DFT results

With DFT (PBEsol), we obtain for CaGeIn₄O₈ (space group R3m) a softest optical mode frequency at q = 0 (negative if unstable) of 88.80 cm-1. With HSE06 hybrid DFT, we obtain for Sr₄SeTe₃ (space group Cmmm) (at the lattice parameters of Ca₄SeTe₃) a calculated energy gap of 2.05 eV. Measurements on Al3GaN4 (alloy, P63mc) find a band gap of 5.2 eV (film, doped, 295 K, photoluminescence). With B3LYP, we obtain for Al₃GaN₄ (space group P4̄3m) (+1.5% equibiaxial strain in (111), other strain components zero) a calculated minimum direct band gap of 5.027 eV. With r2SCAN meta-GGA, we obtain for Ga₂In₃P₄Sb (space group Cm) a mh* (harmonic average over directions) of 0.151 m_e, a highest phonon frequency at q = 0 for the cell used in the calculation of 356.1 cm-1 and a formation energy referenced to the Cm phases of In₅P₄Sb and Ga₅P₄Sb of 2.986 meV atom⁻¹. With rev-vdW-DF2, we obtain for Li₅PS (space group P4/mmm) a cell volume per atom of 14.1 Å^3/atom. Calculations on NaIrSe2 (space group R3m) with DFT-LDA yield a heat of formation of -0.58 eV per atom. With SevenNet-l3i5 (machine-learned potential), we obtain for SnPb₅S₄Se₂ (space group P3̄m1) (remark: without LO-TO splitting) a top zone-centre optical mode of 233 cm-1. Calculations on zirconium disilicide (space group P6/mmm) with DFT (PBEsol) yield a basal-plane ρλ of 8.031 10⁻¹⁶ Ω m², a ρ0λ along c of 7.710 10⁻¹⁶ Ω m² and an energy difference ΔE with respect to the Cmcm phase of 367.3 meV atom⁻¹.